Calculated properties

orthorhombic Li7Sn2 (Cmmm)
functional: DFT-PBEsol
lattice constant a: 9.727 Å
lattice constant b: 13.69 Å
lattice constant c: 4.661 Å
density: 3.061 g/cm³
mean distance to the nearest neighbour: 2.720 Å
shortest distance between two atoms: 2.660 Å
measured: a = 9.8, b = 13.8, c = 4.75 Å (diffraction, on the paper's own axes), density = 2.99 g/cm³ (orthorhombic, directly measured density)

Ni3In2Sb2 (C2/m)
functional: DFT-r2SCAN
lattice constant a: 12.37 Å
lattice constant b: 4.104 Å
lattice constant c: 5.080 Å
density: 8.542 g/cm³
mean distance to the nearest neighbour: 2.556 Å
β of the conventional cell: 101.8 °

tetragonal Y2PtZn (P4/mmm), (110) slab, 7.5 Å thick
functional: PET-OMat-S (machine-learned potential)
surface energy: 0.97 J/m2

tetragonal MgHgS2 (P4/mmm), (110) slab, 13.6 Å thick
functional: DFT-PBEsol
remark: doubtful: it includes the strain energy of another functional's geometry
surface energy: 0.38 J/m2